DFT results

Within r²SCAN+U+rVV10, CoSnF7 (P42/mmc, #131) is found to have a maximum local magnetic moment of 3.12 μ_B, a magnetization of 0.00 T and an energy by which FM order is favored over the best competing order of -104 meV per magnetic atom.
KFe2(HSeO3)(SeO3)3 (P2, #3) was studied in r²SCAN+U, where its maximum local magnetic moment equals 3.99 μ_B, its magnetization equals 0.00 T and its energy by which FM order is favored over the best competing order equals -13 meV per magnetic atom.
Bi2FeO5 (P1, #1) was studied in r²SCAN+U+rVV10 (remark: the magnetic order is undecided), where its maximum local magnetic moment equals 3.78 μ_B, its magnetization equals 0.04 T and its energy by which FM order is favored over the best competing order equals -46 meV per magnetic atom.
Within r²SCAN+U, Mn2Fe2OsF15 (R-3c, #167) is found to have a maximum local magnetic moment of 4.07 μ_B and a magnetization of 0.00 T.
Within DFT-HSE06, BeNiAlO4 (P21/c, #14) is found to have a maximum local magnetic moment of 0.89 μ_B, a magnetization of 0.00 T and an energy by which FM order is favored over the best competing order of -186 meV per magnetic atom.
Within DFT-r2SCAN, Mo2CoSn (Pmmm, #47) (remark: the magnetic order is undecided) is found to have a maximum local magnetic moment of 1.41 μ_B, a magnetization of 0.00 T and a magnitude of the spin polarization at the Fermi level of 0.00 %.
Within r²SCAN+U, AlVBO5 (P21/c, #14) (remark: the magnetic order is undecided) is found to have a maximum local magnetic moment of 0.80 μ_B, a magnetization of 0.16 T and an energy by which FM order is favored over the best competing order of 0.0 meV per magnetic atom.
Within r²SCAN+U, MgTi14O25 (P1, #1) (remark: the magnetic order is undecided) is found to have a maximum local magnetic moment of 0.66 μ_B and a magnetization of 0.00 T.
Within DFT-r2SCAN, CrTa17N9 (P1) is found to have a maximum local magnetic moment of 2.50 μ_B and an energy by which FM order is favored over the best competing order of -42 meV per magnetic atom.
Mg7NiMn6O14 (P4mm) was studied in r²SCAN+U, where its maximum local magnetic moment equals 4.18 μ_B, its magnetization equals 0.00 T and its energy by which FM order is favored over the best competing order equals -77 meV per magnetic atom.
CoIr2S5 (Pmn21) was studied in r²SCAN+rVV10, where its maximum local magnetic moment equals 1.72 μ_B, its magnetization equals 0.02 T, its magnitude of the spin polarization at the Fermi level equals 4 % and its energy by which FM order is favored over the best competing order equals -62 meV per magnetic atom.
Ga2IrO5 (P2/m, #10) was studied in DFT-r2SCAN, where its maximum local magnetic moment equals 0.47 μ_B, its magnetization equals 0.04 T and its magnitude of the spin polarization at the Fermi level equals 15 %.
Cr2Te2O9 (C2/c, #15) was studied in r²SCAN+rVV10, where its maximum local magnetic moment equals 2.19 μ_B, its magnetization equals 0.00 T, its magnitude of the spin polarization at the Fermi level equals 0.00 % and its energy by which FM order is favored over the best competing order equals -7.6 meV per magnetic atom.
PtAu2CrO6 (P41, #76) was studied in r²SCAN+U (remark: the magnetic order is undecided), where its maximum local magnetic moment equals 2.13 μ_B, its magnetization equals 0.20 T, its magnitude of the spin polarization at the Fermi level equals 78 % and its energy by which FM order is favored over the best competing order equals 1 meV per magnetic atom.
PdVSe4 (P63/mmc) was studied in DFT-r2SCAN (remark: the magnetic order is undecided), where its maximum local magnetic moment equals 1.43 μ_B, its magnetization equals 0.00 T, its magnitude of the spin polarization at the Fermi level equals 0.00 % and its energy by which FM order is favored over the best competing order equals -1 meV per magnetic atom.
Pb2IrO4 (P42/mbc, #135) was studied in DFT-r2SCAN, where its maximum local magnetic moment equals 0.32 μ_B, its magnetization equals 0.00 T, its magnitude of the spin polarization at the Fermi level equals 0.00 % and its energy by which FM order is favored over the best competing order equals -9.3 meV per magnetic atom.
Within r²SCAN+rVV10, BiMoO3 (Fd-3m) is found to have a maximum local magnetic moment of 1.09 μ_B, a magnetization of 0.34 T, a magnitude of the spin polarization at the Fermi level of 91 % and an energy by which FM order is favored over the best competing order of 28 meV per magnetic atom.
Within r²SCAN+rVV10, FeCoRhSbAs4 (P63mc, #186) is found to have a maximum local magnetic moment of 2.57 μ_B, a magnetization of 0.00 T, a magnitude of the spin polarization at the Fermi level of 0.00 % and an energy by which FM order is favored over the best competing order of -6 meV per magnetic atom.
Mn2MoO6 (Pnma, #62) was studied in r²SCAN+U, where its maximum local magnetic moment equals 3.28 μ_B, its magnetization equals 0.00 T and its energy by which FM order is favored over the best competing order equals -17 meV per magnetic atom.
Within DFT-r2SCAN, Ti5Fe2AlC5 (P4/mmm, #123) is found to have a maximum local magnetic moment of 2.18 μ_B, a magnetization of 0.00 T, a magnitude of the spin polarization at the Fermi level of 0.00 % and an energy by which FM order is favored over the best competing order of -16 meV per magnetic atom.
Y2MoO5 (P-1, #2) was studied in DFT-r2SCAN (remark: the magnetic order is undecided), where its maximum local magnetic moment equals 0.21 μ_B, its magnetization equals 0.04 T and its energy by which FM order is favored over the best competing order equals -1 meV per magnetic atom.
Within DFT-r2SCAN, Hf4Mn5NiSi2 (Amm2, #38) is found to have a maximum local magnetic moment of 2.81 μ_B, a magnetization of 0.34 T, a magnitude of the spin polarization at the Fermi level of 9 % and an energy by which FM order is favored over the best competing order of -47 meV per magnetic atom.
Ag2Ir2O5 (P2/m, #10) was studied in DFT-r2SCAN, where its maximum local magnetic moment equals 0.05 μ_B, its magnetization equals 0.00 T and its magnitude of the spin polarization at the Fermi level equals 1 %.
In experiments on Er2Mn2O7 (Fd-3m), the saturation moment per atom is 1.718 μB (polycrystal, 2 K, magnetisation to 7 T). pyrochlore Er2Mn2O7 was studied in r²SCAN+U (remark: 4f moments left out), where its maximum local magnetic moment equals 2.70 μ_B, its magnetization equals 0.59 T and its energy by which FM order is favored over the best competing order equals 5 meV per magnetic atom.